Calculated properties

- tungsten molybdenum sulfide WMoS4, 2D slab: optB88-vdW (remark: doubtful: the gap is so narrow that the bands may be crossed or inverted) calculated VBM–CBM gap 0.03 eV
- 2H ε-GaSe, 2D slab, 1L nanosheet: HSE06@PBE calculated VBM–CBM gap 2.85 eV [experimental value: GaSe (single tetralayer (Se-Ga-Ga-Se), P-6m2): optical gap 3.3 eV (monolayer, cathodoluminescence)]